Calculated properties

Formula & Space group & Method & Average volume per atom [Å³/atom] & experimental value \\
\hline
ZrNbB3 & Cmcm & r2SCAN meta-GGA & 11 & - \\
Ag2GaAlO4 & P-3m1 & HSE06 hybrid DFT & 12 & - \\
Tb4Bi3 & I-43d & r2SCAN+rVV10 & 29 & - \\
SrAuO2 & C2/m & r2SCAN meta-GGA & 16 & - \\
6H-perovskite Ba3InRu2O9 & - & r2SCAN meta-GGA & 14 & volume 14.11 Å³/atom (diffraction) \\
RaTi2O5 & Pnma & r2SCANh & 14 & - \\
wurtzite aluminum antimonide & - & r2SCAN+rVV10 & 29 & AlSb (F-43m): volume 28.86 Å³/atom (diffraction) \\
Ac2Ag5Zn5 & Pmmm & r2SCAN meta-GGA & 20 & - \\